lead telluride (Pb$_{3}$Te$_{4}$) (R$\bar{3}$m) / N12 / density of states within about 0.2 eV of the Fermi energy 0.697 states/eV per atom
B$_{4}$AlN$_{2}$As$_{3}$ (R3m) / DFT (PBEsol) / density of states within about 0.2 eV of the Fermi energy 0.068 states/eV per atom
Au$_{2}$Cu$_{3}$In intermetallic (P$\bar{6}$m2) / DFT-LDA / density of states within about 0.2 eV of the Fermi energy 0.266 states/eV per atom
CaLaIrCu intermetallic (Amm2) / BLYP / density of states within about 0.2 eV of the Fermi energy 0.572 states/eV per atom / average Fermi velocity 4.028 10⁵ m/s
CuSnBi intermetallic (P6$_{3}$mc), at 1 GPa / HSE06 hybrid DFT (remark: doubtful: it relaxed to a cell whose proportions differ from the given one's by over 8%) / density of states within about 0.2 eV of the Fermi energy 0.347 states/eV per atom
Zr3Mo (Immm) / PBEsol+SOC / density of states within about 0.2 eV of the Fermi energy 1.074 states/eV per atom
barium aluminum silicide (Ba$_{2}$Al$_{3}$Si) (P$\bar{6}$m2) / optPBE-vdW / density of states within about 0.2 eV of the Fermi energy 0.697 states/eV per atom
Sc$_{2}$AsN (P4/mmm) / HSE06 hybrid DFT / density of states within about 0.2 eV of the Fermi energy 0.040 states/eV per atom
Ca$_{2}$PtAu intermetallic (Amm2) / DFT (PBEsol) / density of states within about 0.2 eV of the Fermi energy 0.353 states/eV per atom / average Fermi velocity 6.344 10⁵ m/s
Nb$_{4}$Mo$_{3}$Pt intermetallic (Pmmm) / r2SCAN+SOC / density of states within about 0.2 eV of the Fermi energy 0.644 states/eV per atom
strontium iron oxide (Sr$_{3}$Fe$_{2}$O$_{5}$) (Immm) / v2-sregTM / density of states within about 0.2 eV of the Fermi energy 0.270 states/eV per atom / electron spin polarization in an energy window around E$_{F}$ -68.98 % / largest on-site spin moment 3.199 μ_B [observed: ordered moment = 2.76 μB (for Fe, at 1.4 K, by neutron diffraction, on a powder)]
Sn2TiSe6 (C2/m) / MS-B86bl / density of states within about 0.2 eV of the Fermi energy 0.235 states/eV per atom
palladium nickel silicide (PdNi$_{3}$Si$_{2}$) (P4mm) / DFT-LDA / density of states within about 0.2 eV of the Fermi energy 0.149 states/eV per atom
AgIn$_{2}$SnBi intermetallic (P3m1) / DFT (PBEsol) / density of states within about 0.2 eV of the Fermi energy 0.464 states/eV per atom
Ta4Cr (R-3m) / r2SCAN+rVV10 / density of states within about 0.2 eV of the Fermi energy 1.050 states/eV per atom
WPdCu intermetallic (Cmcm) / r2SCAN meta-GGA / density of states within about 0.2 eV of the Fermi energy 0.595 states/eV per atom
Ba$_{2}$Au$_{3}$Ga intermetallic (Pmm2) / DFT-LDA / density of states within about 0.2 eV of the Fermi energy 0.533 states/eV per atom
TiTa$_{2}$W$_{3}$ intermetallic (P$\bar{3}$m1) / WC / density of states within about 0.2 eV of the Fermi energy 1.060 states/eV per atom
MgTaIr2 (P4/mmm) / TPSS / density of states within about 0.2 eV of the Fermi energy 0.584 states/eV per atom / average Fermi velocity 5.690 10⁵ m/s
Nb$_{5}$Al intermetallic (Cmmm) / HISS / density of states within about 0.2 eV of the Fermi energy 0.753 states/eV per atom
Sc$_{3}$Zn$_{2}$Sn intermetallic (P4/mmm) / vdW-DF2 / density of states within about 0.2 eV of the Fermi energy 0.708 states/eV per atom
W$_{3}$Mo intermetallic (P4/mmm) / HSE06 hybrid DFT / density of states within about 0.2 eV of the Fermi energy 0.346 states/eV per atom / average Fermi velocity 7.132 10⁵ m/s
V$_{5}$Ru intermetallic (Cmmm), under biaxial strain of +0.75% in the (100) plane / optB88-vdW / density of states within about 0.2 eV of the Fermi energy 0.970 states/eV per atom
Y$_{3}$ZnCu$_{2}$ intermetallic (P4/mmm) / r2SCAN+D3(BJ)+SOC / density of states within about 0.2 eV of the Fermi energy 0.612 states/eV per atom
strontium gold copper silicide (SrAuCuSi$_{2}$) (I$\bar{4}$m2) / r2SCAN+SOC / density of states within about 0.2 eV of the Fermi energy 0.300 states/eV per atom
europium palladium germanide (EuPdGe$_{3}$) (I4mm), at the lattice parameters of EuNiGe$_{3}$ / PBEsol+U+SOC / density of states within about 0.2 eV of the Fermi energy 0.314 states/eV per atom / largest on-site spin moment 6.667 μ_B / largest magnitude of the atomic orbital moment μ$_{L}$ 0.057 μ_B
Zr$_{3}$Ga intermetallic (Pm$\bar{3}$m) / SCAN+rVV10 / density of states within about 0.2 eV of the Fermi energy 0.698 states/eV per atom / average Fermi velocity 3.710 10⁵ m/s
Ag4SnBi (P4/mmm) / AM05 / density of states within about 0.2 eV of the Fermi energy 0.364 states/eV per atom
titanium tin selenide (TiSnSe$_{4}$) (C2/m) / DFT-LDA / density of states within about 0.2 eV of the Fermi energy 0.409 states/eV per atom
PtSeTe (P3m1) / optB88-vdW / density of states within about 0.2 eV of the Fermi energy 0.345 states/eV per atom / average Fermi velocity 4.801 10⁵ m/s
Cu2HgSnSTe3 (Cm), at 3 GPa / r2SCAN meta-GGA / density of states within about 0.2 eV of the Fermi energy 0.045 states/eV per atom
barium strontium zinc germanide (BaSrZn$_{2}$Ge$_{2}$) (P$\bar{3}$m1) / vdW-DF3-opt2 / density of states within about 0.2 eV of the Fermi energy 0.246 states/eV per atom